crystal, space group, experimental value, method, volume [Å³/atom]
spinel LiO4Ti2, "Fd-3m, cubic", volume = 10.55 Å³/atom (diffraction), r2SCAN+rVV10, 10.4